Computed values

crystal & symmetry & method & calculated band gap [eV] & measured \\
\hline
Sc2ZrZn8 & Immm, no. 71 & DFT (r2SCAN) & 0.00 & - \\
ordered KSb0.5As0.5 & Amm2, no. 38 & hybrid DFT (HSE06) & 0.00 & - \\
Sr2TiNbO6 & P4/mmm & hybrid DFT (HSE06) & 0.00 & - \\
Ba2BiNbO6 & R-3 & GW (G0W0@r2SCAN) & 3.43 & Ba2BiNbO6 (double perovskite, R-3): band gap 2.8 eV (film, 300 K, UV-vis-NIR absorption) \\
ordered HfSe0.5S1.5 & P-3m1, no. 164 & hybrid DFT (HSE06) & 1.52 & - \\
CsLiN2H4S2O6 & P-1 & hybrid DFT (HSE06) & 7.27 & - \\
Cu2TeCl2 & P-1 & hybrid DFT (HSE06) & 0.43 & - \\
Ca2MgSb2 & Cmc2_1, no. 36 & hybrid DFT (HSE06) & 1.01 & - \\
LaHfPt2Al & I-4m2, no. 119 & DFT (r2SCAN) & 0.00 & - \\
Ni6ZnB2 & Immm, no. 71 & DFT (r2SCAN) & 0.00 & - \\
Na3RhF6 & P21/c & hybrid DFT (HSE06) & 4.68 & - \\
Sr5PoSe4 & I4/m, no. 87 & hybrid DFT (HSE06) & 2.78 & - \\
ordered TlIn0.5Al0.5F3 & R-3, no. 148 & hybrid DFT (HSE06) & 3.61 & - \\
δ′-Ti2N & I41/amd & hybrid DFT (HSE06) & 0.00 & - \\
Zr3Bi2 & Pnma & r2SCAN+rVV10 & 0.00 & - \\
C5H6ClNO4S2 & P21/c & r2SCAN+rVV10 & 4.28 & - \\
CsAlP2Se3S4 & C2, no. 5 & r2SCAN+rVV10 & 2.42 & - \\
Ba5Mg2Sb5F & Cmcm, no. 63 & hybrid DFT (HSE06) & 0.37 & - \\
Na2LiCrBr6 & R3 & hybrid DFT (HSE06) & 3.26 & - \\
Fr2MoI6 & Fm-3m, no. 225 & r2SCAN+U+rVV10 & 0.00 & - \\
Ag3Mg2USe6 & C2/m, no. 12 & DFT (r2SCAN) & 0.82 & - \\
NiRuSbO6 & P-31c, no. 163 & hybrid DFT (HSE06) & 2.18 & - \\
KLiBaF4 & Cmcm, no. 63 & DFT (r2SCAN) & 7.56 & - \\
L21 ScCo2Ga & - & DFT (r2SCAN) & 0.00 & - \\
Ru6Al5P & Immm & hybrid DFT (HSE06) & 0.00 & - \\
MgPdF6 & R-3 & hybrid DFT (HSE06) & 4.22 & - \\
YNbN2 & Pnma, no. 62 & hybrid DFT (HSE06) & 0.00 & - \\
BaPt2O4 & I4_1/a, no. 88 & hybrid DFT (HSE06) & 0.00 & - \\
CrRh6Ga5 & Cmmm, no. 65 & DFT (r2SCAN) & 0.00 & - \\
Rb2Pa3UO12 & R-3m & hybrid DFT (HSE06) & 0.00 & - \\
CsKFeBr4 & P-1, no. 2 & hybrid DFT (HSE06) & 3.56 & - \\
KAuAmSe3 & Cmcm, no. 63 & r2SCAN+rVV10 & 0.00 & - \\